1. GeN₄Si₂ (space group R3m): GFN1-xTB (tight binding) cell volume per atom 9.4 Å³ per atom
2. SiO2 (space group Fddd), -0.5% uniaxial strain along [100]: DFT-PBE cell volume per atom 14.0 Å³ per atom; vs measured: unstrained SiO2 (P3221): volume = 13.03 Å³/atom (diffraction)
3. MoVS2Te2 (space group P-6m2): PBE+D3(BJ) ΔE_f -0.59 eV per atom
4. monoclinic C₅Nb₆: RPBE (remark: doubtful: it includes the strain energy of another functional's geometry) ΔE_f -0.68 eV per atom
5. rock-salt cerium monoxide, -0.5% biaxial strain in the (111) plane: DFT-PBE (remark: doubtful) average DOS within approximately ±0.2 eV of the Fermi level 2.508 states/eV per atom
6. NbSe₈W₃ (space group Imm2), -1% biaxial strain in the (010) plane: GFN1-xTB (tight binding) cell volume per atom 18.2 Å³ per atom
7. MoRu₃ (space group P6̄m2): DFT-r2SCAN cell volume per atom 14.0 Å³ per atom
8. indium monotelluride (space group P6₃/mmc), at 1.5 GPa: PBE+D3(BJ) ρ 5.997 g/cc, mean nearest-neighbour distance 2.797 Å, shortest In–X distance (X any atom) 2.758 Å; vs measured: InTe (I4/mcm) at ambient pressure: density = 6.29 g/cm³ (298 K)
9. GeSi (space group Imm2): MACE-MPA-0 (machine-learned potential) cell volume per atom 22.9 Å³ per atom
10. HfO₉Pb₃Ti₂ (space group Cmmm): AM05 (remark: doubtful) orientationally averaged effective hole mass (harmonic average) 0.457 m0
11. CdHgSTe (space group R3m): PET-OMat-S (machine-learned potential) B_0 41 GPa
12. WMo3S8 (space group P-6m2): GFN1-xTB (tight binding) (remark: doubtful: it relaxed to a cell whose proportions differ from the given one's by over 8%) softest optical mode frequency at q = 0 (negative if unstable) 13.83 cm-1
13. AlBiGaN (space group Pmm2): revTPSS average DOS within approximately ±0.2 eV of the Fermi level 0.346 states/eV per atom
14. CuMgO₂ (space group I4₁/amd): SCAN (remark: doubtful: it includes the strain energy of another functional's geometry) E − E(P21/m) -26.18 meV atom⁻¹
15. AsSSbTe₂, ultrathin sheet: LDA (VWN) calculated bandgap 0.73 eV
16. CaO₆Sn₂Sr (space group Fm3̄m): MACE-MPA-0 (machine-learned potential) softest optical mode frequency at q = 0 (negative if unstable) -215.0 cm-1